DFT results

| Crystal | Space group | Method | Result | observed |
|---|---|---|---|---|
| CuInSnO4 | Pmc2_1, No. 26 | DFT (PBE) | enthalpy of formation -1.23 eV per atom | - |
| 4H-metallic silver | - | EAM (force field) | atomic volume 17.2 Å^3/atom | volume = 18.04 Å³/atom (diffraction) |